First-principles data

A neutral Cs vacancy (site 3 of 3) in CsMnCl3 in R3m (30-atom cell, from the pure elements) was studied in PBE (remark: doubtful: it includes the strain energy of another functional's geometry), where its formation energy equals 4.02 eV. Within PBEsol+D3, triclinic CdHg₅Te₆ in P1, #1 is found to have a theoretical band-gap energy of 0.35 eV. monoclinic ordered InBr₀.₇₅Cl₀.₂₅ in Cm, #8 was studied in PBE, where its directional harmonic mean hole mass ⟨1/m_h*⟩⁻¹ equals 0.423 m_0, its modulus of rigidity (Hill average) equals 5.52 GPa, its Young's modulus E in the Hill approximation equals 14.10 GPa, its frequency of the highest optical mode at Γ in the computed cell equals 119.0 1/cm, its energy relative to the composition-weighted average of InBr and InCl in their Cmcm forms equals 2.637 meV/atom and its Voigt-Reuss-Hill Poisson ratio ν_VRH equals 0.279. A freestanding sheet of rucklidgeite (PbBi₂Te₄) in R-3m, #166 (2 layers) was studied in rev-vdW-DF2, where its ionization energy equals 5.20 eV. a (11-20)-oriented rhombohedral AgTaO₃ surface in R-3c, #167 (8.2 Å film) was studied in PBE0@PBE, where its ionization energy equals 7.37 eV. Within PBE, Ta-site Zr (site 2 of 2) in monoclinic Hf₂Ta₂NbC₅ in Cm, #8 (1 in 6) (remark: doubtful: it relaxed to a cell whose proportions differ from the given one's by over 8%) is found to have a DOS within ~0.4 eV of E_F of 0.273 states/eV per atom. Within PBEsol, a (0001)-oriented hexagonal WSi₂ surface in P6₂22, #180 (4.4 Å film) is found to have a γ_surf of 2.35 J m⁻². sc As was studied in PBEsol, where its DOS within ~0.4 eV of E_F equals 0.411 states/eV per atom, its modulus of rigidity (Hill average) equals 40.14 GPa, its Young's modulus E in the Hill approximation equals 104.6 GPa, its elastic modulus C11 equals 194.6 GPa, its elastic modulus C12 equals 35.56 GPa and its elastic modulus C44 equals 24.45 GPa. When As (R-3m) is measured, the Young's modulus is 39.8 GPa. Within PET-OMat-S (machine-learned potential), a (010)-oriented monoclinic Ni₃P₂Cl₂ surface in C2/m, #12 (4.7 Å film) is found to have a γ_surf of 0.41 J m⁻². Within vdW-DF-C09, a (11-20)-oriented wurtzite GaAs surface (6.0 Å film) (remark: doubtful: it includes the strain energy of another functional's geometry) is found to have a γ_surf of 0.75 J m⁻². Experimentally, GaAs (F-43m) has a surface energy of 0.76 J/m² ((110) face, fracture surface energy). Ge-site Al in rhombohedral ordered Ge₀.₁₂₅Si₀.₈₇₅ in R3m, #160 (1 in 4) was studied in LDA, where its substitutional energy equals 0.88 eV. a (110)-oriented cubic Al₂Ru surface in Fm-3m, #225 (10.2 Å film) was studied in optB88-vdW (remark: doubtful: it includes the strain energy of another functional's geometry), where its γ_surf equals 1.58 J m⁻². Within r2SCAN+D3(BJ), Ge-site In (next to 6 S) in trigonal GeSSe in P-3m1, #164 (1 in 8) (remark: doubtful) is found to have a DOS within ~0.4 eV of E_F of 0.246 states/eV per atom. A neutral missing Sr atom in tetragonal Sr₂ZrTiO₆ in I4/m, #87 (30-atom cell, from the pure elements) was studied in PBEsol, where its formation energy equals 8.91 eV. a (010)-oriented monoclinic ordered Ga₀.₅Al₀.₅N surface in Cm, #8 (7.9 Å film) was studied in PBE (remark: doubtful: it includes the strain energy of another functional's geometry), where its γ_surf equals 2.16 J m⁻². a (010)-oriented monoclinic SrCaNi₄As₄ surface in C2/m, #12 (6.1 Å film) was studied in PBEsol, where its DOS within ~0.2 eV of E_F equals 0.596 states/eV per atom. Within SCAN, a (100)-oriented tetragonal LiBeAs surface in P4/nmm, #129 (7.5 Å film) is found to have a theoretical smallest valence-to-conduction band gap at the same k-point of 1.891 eV. The (001) surface of MnAu2 in I4/mmm (8.7 Å film) was studied in LDA, where its electron work function equals 4.87 eV. Within PBE, monoclinic Hf₆Al₂CN in C2/m, #12 (remark: doubtful: it includes the strain energy of another functional's geometry) is found to have an E_f of -0.80 eV per atom. Within PBE+SOC, a (11-20)-oriented rhombohedral ordered SnSe₀.₅Te₀.₅ surface in R-3m, #166 (6.5 Å film) (remark: doubtful: it includes the strain energy of another functional's geometry) is found to have a γ_surf of 0.38 J m⁻². Within SevenNet-l3i5 (machine-learned potential), a neutral missing W atom in trigonal NbWS₃Te in P3m1, #156 (under +0.8% of biaxial strain in the (0001) plane (on the ordered crystal's own axes), 24-atom cell, from the pure elements) (remark: doubtful: it includes the strain energy of another functional's geometry) is found to have a formation energy of 2.56 eV. a (110)-oriented cubic SbNa₃ surface in Fm-3m, #225 (5.3 Å film) was studied in r2SCAN, where its ionization energy equals 3.05 eV. Experiment gives SbNa3 (P63/mmc) an ionisation energy of 3.1 eV (film, photoelectric threshold energy, photoemission threshold). A neutral Te vacancy (next to 1 Mo and 2 Re) in MoReS2Te2 in Imm2 (24-atom cell) was studied in PBEsol, where its DOS within ~0.4 eV of E_F equals 0.394 states/eV per atom. tetragonal SnF₂ was studied in GLLB-SC, where its theoretical band-gap energy equals 5.03 eV. A freestanding sheet of monoclinic ordered SnS₁.₇₅Se₀.₂₅ in Cm, #8 (1 layer) was studied in PBE+D3 (remark: doubtful), where its CBM effective mass equals 0.37 m_0. A sheet of SnSSe in P-3m1 (2 layers) was studied in PBE+D3(BJ), where its average nearest-neighbor distance equals 2.642 Å, its distance between the outermost atomic planes equals 9.003 Å and its avg. interlayer spacing equals 5.923 Å. The (110) surface of rock-salt LaSe in Fm-3m (12.8 Å film) was studied in PBE, where its DOS within ~0.2 eV of E_F equals 0.547 states/eV per atom. cubic W in Im-3m, #229 was studied in r2SCAN, where its DOS within ~0.4 eV of E_F equals 0.428 states/eV per atom, its Drude ħω_p (rms average over x, y and z) equals 7.663 eV and its product of resistivity and electron mean free path, averaged over directions equals 8.660 10⁻¹⁶ Ω m². As measured, it has a plasma energy of 7 eV (infrared surface-wave interferometry). As measured, W (Im-3m) has a product of resistivity and mean free path of 10.1 10⁻¹⁶ Ω m² (film, by Fuchs' model, Fuchs-Sondheimer fit of resistivity against thickness). Within PBE0, Cl-site S in vacancy-ordered double perovskite Cs₂TiCl₆ (1 in 24) is found to have a theoretical energy gap between occupied and unoccupied states of 2.242 eV, a M_tot per cell of 1 Bohr magnetons and a maximum spin magnetic moment on a single atom of 0.512 Bohr magnetons. orthorhombic CoAuSi₂ in Pmn2₁, #31 was studied in SevenNet-l3i5 (machine-learned potential), where its cell volume per atom equals 14.8 Å^3/atom. a (11-20)-oriented wurtzite InAs surface in P6₃mc, #186 (6.5 Å film) was studied in PBE, where its theoretical smallest valence-to-conduction band gap at the same k-point equals 1.149 eV. In the lab, InAs (wurtzite, P63mc) shows a band gap of 0.48 eV (nanostructure, 10 K, polarized photocurrent spectroscopy). Within PBEsol, a (010)-oriented orthorhombic GaBO₂S surface in Ima2, #46 (9.0 Å film) is found to have a CBM depth below vacuum of 5.17 eV.